At the mBJ level, ordered Cs₂AgAs₀.₅Sb₀.₅ (space group Amm2) (remark: doubtful) shows a mean electron effective mass of 0.56 electron masses.

According to r²SCAN, Fe1 Ga1 Ni2 (space group P4/mmm) (remark: doubtful) has a volume of 11.7 Å³ per atom.

At the r²SCAN level, Ti4NbCo5 (space group P4/mmm) (at 4 GPa) shows a spin polarisation near the Fermi level of 37.60 %.

According to HSE06+D3(BJ), C12H16NiO2S8 (space group P-1) has a calculated smallest direct gap of 0.962 eV and a hole mass (harmonic mean over directions) of 1.343 m_e.

At the r²SCAN level, Bi1 Cs1 H1 (space group C2/m) shows a bulk modulus of 9 GPa.

At the GGA-PBEsol level, europium hydride chloride (EuHCl) (space group P4/nmm) (uniaxial [110] strain of +0.5%) shows a volume of 17.4 Å³ per atom.

According to SevenNet-l3i5 (machine-learned potential), TaZnAl2 (space group I-4m2) has a bulk modulus of 125 GPa.

According to CHGNet 0.3.0+D3(BJ) (machine-learned potential), calcium chloride (CaCl₂) (space group Pnma) (remark: doubtful: it relaxed to a cell whose proportions differ from the given one's by over 8%) has a volume of 28.1 Å³ per atom. Experiment gives CaCl2 (Pnnm) a volume of 28.09 Å³/atom (diffraction).

According to rev-vdW-DF2, Nb2ReS3Se3 (space group Cm) has a density of states within about 0.2 eV of the Fermi level of 0.392 states/eV per atom.

At the r²SCAN level, dimanganese nitride (Mn₂N) (space group P3̄1m) (120-degree spin ordering) shows a net magnetic moment of 0.00 μB per atom.

At the HLE17 level, wurtzite-stannite Cu₂CdSiS₄ shows a calculated smallest direct gap of 1.994 eV. Experimentally, it has a band gap of 2.45 eV (orthorhombic).

According to MS-B86bl, CrAg5 (space group Cmmm) (spins up-up-down) has a density of states within about 0.4 eV of the Fermi level of 0.306 states/eV per atom, a spin polarisation near the Fermi level of 3.73 %, a largest spin moment on one atom of 3.958 μB and an energy relative to the parallel start of -7.327 meV per Cr atom.